DFT results

r²SCAN+D3(BJ)-ATM gives Sc3AlN (Cmmm) a density of states within about 0.2 eV of the Fermi level of 0.529 states/eV per atom.
DFT-PBEsol gives GaAg₂BO₄ (I-4, #82) a bulk modulus of 153 GPa.
HSE12+SOC gives GaZnAl₄ (P4/mmm, #123) (remark: doubtful) a density of states within about 0.2 eV of the Fermi level of 0.358 states/eV per atom.
MACE-MPA-0 (machine-learned potential) gives Tl₄SbAsBi₂ (I-4, #82) a shear modulus (Hill average) of 6.07 GPa, a Young's modulus (Hill average) of 17.07 GPa, an elastic constant C11 of 35.99 GPa, an elastic constant C12 of 27.02 GPa, an elastic constant C13 of 26.82 GPa and an elastic constant C33 of 37.97 GPa.
rVV10 predicts that AgSr₄As (P2/m, #10) has a volume of 42.0 Å³ per atom.
DFT-PBEsol gives ScTiB4 (P6/mmm) (1 + 1 superlattice) a resistivity from phonons at 300 K (in the basal plane) of 6.089 μΩ cm, an electron-phonon coupling constant λ of 0.231 and an electrons' mean free path at 300 K of 18.43 nm.
r²SCAN+rVV10 gives CoCr₂ (Fd-3m, #227) ((111)-plane biaxial strain: -1.5%, cell clamped out of plane) (remark: doubtful: the average over energy may be far from the value at the Fermi level itself, and can even change the other way) a density of states within about 0.2 eV of the Fermi level of 0.888 states/eV per atom.
DFT-HSE06 predicts that SnCuBa (P4/nmm, #129) (remark: without LO-TO splitting) has a highest zone-center phonon of 153 cm⁻¹.
DFT-PBEsol gives Ru₂ZrSc (Fm-3m, #225) a formation energy of -0.62 eV per atom.
rVV10 gives Zr₂TiS₆ (C2/m, #12) a calculated band gap of 0.41 eV.
MS0 gives HfZnN₂ (I-42d, #122) a volume of 13.4 Å³ per atom.
DFT-PBEsol predicts that RhLa₂Ge (Amm2, #38) has a density of states within about 0.2 eV of the Fermi level of 0.888 states/eV per atom, a mean Fermi velocity of 2.882 10⁵ m/s, a shear modulus (Hill average) of 17.83 GPa, a Young's modulus (Hill average) of 49.45 GPa, a Drude plasma energy (mean over directions) of 3.147 eV and a resistivity times mean free path, ρλ (mean over directions) of 15.44 10⁻¹⁶ Ω m².
MACE-MPA-0 (machine-learned potential) predicts that VMoAl₂N₄ (P3m1, #156) (remark: without LO-TO splitting) has a highest zone-center phonon of 658 cm⁻¹.
DFT-PBEsol predicts that Zn₂Ca₂SeTe₃ (Cm, #8) has an electron effective mass of 0.23 electron masses.
DFT-PBEsol predicts that Rh₄MgCa₃N₄ (I-42m, #121) has a density of states within about 0.4 eV of the Fermi level of 0.423 states/eV per atom, a shear modulus (Hill average) of 53.67 GPa, a Young's modulus (Hill average) of 139.6 GPa, an energy of mixing from CaRhN and MgRhN in the P42/mmc structure of 0.958 meV/atom, a Poisson's ratio (Hill average) of 0.301 and a longitudinal speed of sound in a polycrystal of 5.757 km/s.
PET-OMAD-S+D3(BJ) (machine-learned potential) gives Mg₄CdO₅ (I-4m2, #119) ([001], [100] shear strain component = +2.25%) an energy relative to the unstrained cell of 1.084 meV/atom and a shear stress of 1.207 GPa.
PET-OMAD-S (machine-learned potential) predicts that Rh₂RuCuZr₈ (I4/mmm, #139) has a bulk modulus of 127 GPa.
DFT-PBEsol gives SrCa₂Br₆ (P-62m, #189) an electron effective mass of 0.50 electron masses.
DFT (LDA) predicts that BeSe (P4/nmm, #129) (uniaxial ε_[100] = +1%, ε⊥ = 0) (remark: without LO-TO splitting) has a highest zone-center phonon of 616 cm⁻¹. Measurements on BeSe (F-43m) find a highest zone-centre phonon of 501 cm⁻¹ (film, Raman scattering).
rVV10 gives TaTiS₃Se (P3m1, #156) (keeping the HfTaS₃Se lattice) (remark: without LO-TO splitting) a highest zone-center phonon of 332 cm⁻¹.
rVV10 gives Cl (Cmce) a volume of 25.5 Å³ per atom. As measured, it has a volume of 28.35 Å³/atom (100 K, diffraction).
Stillinger-Weber (force field) gives HgCd₂SeTe₂ (Cm, #8) ([001], [010] shear strain component = +1.12%) a lowest optical phonon at the zone centre (negative if imaginary) of 55.96 cm⁻¹.
rMS-RPBEl predicts that In₂ZnAl₃ (P4/mmm, #123) (remark: doubtful) has a density of states within about 0.2 eV of the Fermi level of 0.424 states/eV per atom.
rVV10 gives Sn₂ZrS₅Se (P3m1, #156) ((0001)-plane biaxial strain: +0.8%) a volume of 24.2 Å³ per atom.